DFT results

At the PBE0 level, BaSrZrSnO6 in F-43m, #216 shows a calculated minimum direct band gap of 6.84 eV, a calculated electronic band gap E_g with SOC included of 6.83 eV, a D_calc of 6.28 g/cm^3 and an energy above the convex hull of competing phases of 20 meV/atom.
Experimentally, Cu2SiTe3 (cubic or tetragonal) has a density of 5.47 g/cm³ (300 K). According to hybrid DFT (HSE06), Cu2SiTe3 in Imm2 has a calculated minimum direct band gap of 0.21 eV, a calculated electronic band gap E_g with SOC included of 0.00 eV, a D_calc of 5.67 g/cm^3 and an energy above the convex hull of competing phases of 8 meV/atom.
In the lab, SnS (Pnma) shows a smallest direct gap of 1.3 eV (orthorhombic), a band gap of 1.08 eV (orthorhombic) and a density of 5.08 g/cm³ (288 to 298 K). At the HSE06+D3 level, tin monosulfide (SnS) in Pnma, #62 shows a calculated minimum direct band gap of 1.21 eV, a calculated electronic band gap E_g with SOC included of 0.91 eV, a D_calc of 5.43 g/cm^3 and an energy above the convex hull of competing phases of -101 meV/atom.
Experiment gives HfO2 (monoclinic, P21/c) a smallest direct gap of 5.61 eV (powder, 300 K, diffuse reflectance) and a band gap of 5.7 eV. At the hybrid DFT (HSE06) level, HfO2 in Pca21 shows a calculated minimum direct band gap of 6.33 eV and a calculated electronic band gap E_g with SOC included of 6.05 eV.